[PBE] silicon(IV) oxide (SiO2) in P6_222, under uniaxial strain of +0.5% in the [0001] direction: cell volume per atom = 14 A^3/atom [experiment: unstrained SiO2 (P6222): volume 13.23 Å³/atom (diffraction)]
[r2SCAN+D3(BJ)] As2 B4 Ga1 N3 in Cm: cell volume per atom = 14 A^3/atom
[SevenNet-l3i5 (machine-learned potential)] Bi3 Sb5 in Cm, ordered Cm structure with 42% unlike-atom pairs: cell volume per atom = 34 A^3/atom
[SevenNet-l3i5 (machine-learned potential)] Ga1 N3 Sc1 Y1 in Imm2: cell volume per atom = 12 A^3/atom
[MACE-MPA-0+D3(BJ) (machine-learned potential)] Hf1 O8 Zr3 in Pm, (001) plane strained biaxially by +2.4%: cell volume per atom = 12 A^3/atom
[PBEsol] Bi4 Sr3 in Fdd2: cell volume per atom = 35 A^3/atom
[PET-OMat-S (machine-learned potential)] Ca1 P4 Pd4 Zr1 in C2/m, (100) plane strained biaxially by -0.5%: cell volume per atom = 16 A^3/atom
[PBE] Al1 Ga3 P4 in P-43m, (001) plane strained biaxially by -1.2%: cell volume per atom = 21 A^3/atom
[PBE+D3(BJ)] platinum ditelluride (PtTe2) in P-3m1: cell volume per atom = 24 A^3/atom [experiment: volume 24.43 Å³/atom (diffraction)]
[PBEsol] Ag1 Au7 Ni5 Sb3 in Amm2: cell volume per atom = 16 A^3/atom
[PET-MAD-S 1.6 (machine-learned potential)] Ba1 Hf1 O9 Si3 in P-6c2, (0001) plane strained biaxially by +0.8%: cell volume per atom = 14 A^3/atom [experiment: unstrained Ba1 Hf1 O9 Si3 (P-6c2): volume 14.20 Å³/atom (diffraction)]
[TPSS] B3 aluminium antimonide: cell volume per atom = 30 A^3/atom [experiment: volume 28.86 Å³/atom (diffraction)]
[LDA] Ni3 Ru1 Si8 in P4/mmm: cell volume per atom = 13 A^3/atom
[SevenNet-0 (machine-learned potential)] HfZrIr6B in P4mm: cell volume per atom = 15 A^3/atom
[r2SCAN] Se8 Ti3 Zr1 in P-4m2: cell volume per atom = 24 A^3/atom
[PET-OMat-S (machine-learned potential)] In1 N3 Sc1 Y1 in P3m1: cell volume per atom = 13 A^3/atom